Simulation summary

compound & symmetry & method & volume [Å³ per atom] & expt. \\
\hline
Na4AlTiSi2O8(PO4) & Cc & r2SCAN meta-GGA & 11.3 & - \\
GdThTe$_{6}$ & Amm2 & r2SCAN meta-GGA & 32.0 & - \\
Pt$_{4}$AlGe$_{3}$ & Pm & r2SCAN meta-GGA & 16.1 & - \\
InBi$_{2}$Te & P4/mmm & r²SCAN+rVV10 & 32.0 & - \\
CsCl-type RhAl & - & r2SCAN meta-GGA & 13.2 & - \\
Hf2Ga & I4/mcm & r²SCAN+rVV10 & 19.4 & volume 19.74 Å³/atom (diffraction) \\
Ca$_{5}$Ga$_{2}$As$_{6}$ & Pbam & HSE06 hybrid DFT & 24.0 & volume 23.90 Å³/atom (diffraction) \\
Zr6ON & R-3 & r2SCAN meta-GGA & 18.1 & - \\